Calculated properties

yttrium gallium garnet (Y3Ga5O12) | PBE0 | ε(0) 12 [lab value: static permittivity = 11.56 (microwave dielectric ceramic)]
neodymium aluminate perovskite in R-3c, No. 167 | B3LYP | ε(0) 26 [lab value: static permittivity = 22 (powder, microwave permittivity)]
LiAl(PO4)(OH) in P-1 | B3LYP | ε(0) 7
CaV2O6 (calcium metavanadate) in C2/m, No. 12 | LDA | ε(0) 12 [lab value: static permittivity = 10.2 (ceramic, microwave frequency)]
NdPO4 in P21/c | PBE | ε(0) 12 [lab value: static permittivity = 10.3 (ceramic, microwave frequency)]
chalcopyrite ZnGeP2 in I-42d | PBE | ε(0) 14 [lab value: static permittivity = 11.48 (chalcopyrite)]
monteponite (cadmium oxide) | HSE06 | ε(0) 19 [lab value: static permittivity = 21.9]
yttrium orthoaluminate perovskite | r²SCAN+rVV10 | ε(0) 16 [lab value: static permittivity = 16 (300 K, at 10 GHz)]
B4C in Cm | r2SCAN | ε(0) 8 [lab value: B4C (rhombohedral, R-3m): static permittivity = 10]
alpha-lithium iodate | LDA | ε(0) 10 [lab value: static permittivity = 6.6 (for longitudinal-wave transducer element)]
Sr3Ga3TaSi2O14 in P321 | revPBE | ε(0) 16 [lab value: static permittivity = 11.8 (langasite type, single crystal, along a, 298 K)]